Calculated properties

magnesium orthosilicate (space group P-3m1) was studied in vdW-DF-cx (remark: doubtful: it includes the strain energy of another functional's geometry), where its E<sub>f</sub> equals -2.91 eV/atom. Experiment gives Mg2SiO4 (Pnma) a formation enthalpy of -2174 kJ/mol (298 K).
Within DD-RSH-CAM, monoclinic yttrium oxide (space group C2/m) (uniaxial [100] strain of +2.25%, laterally clamped) is found to have a calculated E<sub>g</sub> (direct) of 7.229 eV. Experiment gives unstrained Y2O3 (Ia-3) a band gap of 5.6 eV (approximate value).
Within r2SCANh+SOC, InGa4Al3N8 (space group R3m) is found to have a calculated E<sub>g</sub> (direct) of 2.155 eV.
AuYS<sub>2</sub> (space group C2/m) (lattice fixed to that of YAuSe<sub>2</sub>) was studied in GW (G0W0 from PBEsol), where its calculated energy gap equals 2.92 eV.
Within r2SCAN, Sc2O2S (space group P-3m1) is found to have an E<sub>f</sub> of -3.36 eV/atom. As measured, Sc2O2S (hexagonal, P63/mmc) has a formation enthalpy of -1828 kJ/mol (298 K).
Within SCAN, Ga2AlP2As (space group I-4m2) (at 4 GPa) is found to have a calculated E<sub>g</sub> (direct) of 1.877 eV.
GeSiC<sub>2</sub> (space group R3m) (20 GPa) was studied in r2SCAN (remark: without LO-TO splitting), where its highest-frequency Γ mode without LO–TO splitting equals 1002 cm-1.
Within PET-OMat-S (machine-learned potential), Al<sub>2</sub>Ga<sub>2</sub>Ca<sub>2</sub>Se<sub>3</sub>S<sub>5</sub> (space group P1) is found to have a V/N of 24.6 Å³ per atom.
Within r2SCAN, WC-type ruthenium monoboride is found to have a lattice constant a of 2.857 angstrom, a cell parameter along the c axis of 2.845 angstrom, a theoretical density of 9.242 g/cm³ and an average nearest-neighbour interatomic distance of 2.178 angstrom. As measured, it has a = 2.851, c = 2.855 Å (experimental value quoted from the source's ref. 10).
Ag4SiGeSeS5 (space group Cm) was studied in PBEsol, where its calculated energy gap equals 0.00 eV.
Within PBEsol, Sr4ZnIn (space group P4/mmm) (+2.4% uniaxial strain along [001]) is found to have a V/N of 37.3 Å³ per atom.
Within MACE-MPA-0 (machine-learned potential), AuMg<sub>2</sub>Ba (space group Cmcm) is found to have a G<sub>Hill</sub> of 17.63 GPa, an isotropic Young's modulus in the Voigt–Reuss–Hill (VRH) scheme of 44.19 GPa, a Hill-averaged Poisson ratio of 0.253, a longitudinal sound velocity v<sub>l</sub> (polycrystalline) of 3.122 km s⁻¹, a polycrystalline shear wave velocity of 1.795 km s⁻¹ and a Debye temperature (elastic) of 193.1 K.